Within vdW-DF3-opt2, Sn4CuNi2 in R-3m, no. 166 is found to have a volume of 19 Å³ per atom.
Within mBJ, NiInF3 in Pm-3m, no. 221 is found to have a net moment of 0.0 μB per atom.
Experiment gives AgGaS2 (I-42d) a C44 of 24.1 GPa (tetragonal, single crystal, 298 K), a Poisson's ratio of 0.37 and a Debye temperature of 255 K (T → 0 K). chalcopyrite AgGaS2 in I-42d was studied in PET-OMat-S (machine-learned potential), where its elastic constant C44 equals 26.29 GPa, its Poisson's ratio (Hill average) equals 0.349, its longitudinal speed of sound in a polycrystal equals 4.389 km/s, its transverse speed of sound in a polycrystal equals 2.115 km/s and its elastic Debye temperature equals 252.2 K.
Within HSE06, MoAl in I4_1/amd, no. 141 is found to have a calculated band gap of 0.0 eV.
Within HSE06, HgIn4Sb4Se in R3m is found to have a calculated band gap of 0.2 eV.
Within PBEsol, Pt2Ni2CuRu3 in I4mm is found to have a density of states within about 0.2 eV of the Fermi level of 1.456 states/eV per atom.
ordered Ga0.8Al0.2P in I-4m2, no. 119 was studied in DD-r2SCANH, where its calculated band gap equals 2.3 eV.
CaAsS3 in R-3, no. 148 was studied in HSE06+BSE, where its binding energy of the lowest direct exciton equals 0.653 eV and its energy of the lowest bright exciton equals 2.722 eV.
Within r2SCAN, Pt6WCr in P-6m2, no. 187 is found to have an elastic Debye temperature of 289.9 K.
In experiments on CoTa2 (I4/mcm), the volume is 15.49 Å³/atom (diffraction). Within r2SCAN, CoTa2 in I4/mcm, no. 140 is found to have a volume of 15 Å³ per atom.
Al10Cu2NbTaTi2 in I4/mmm, no. 139 was studied in GAM, where its density of states within about 0.4 eV of the Fermi level equals 0.671 states/eV per atom.
Cs4RbCuSb2 in R-3m (+2% uniaxial strain along [1-100], other dimensions held) was studied in LDA, where its calculated band gap equals 0.2 eV.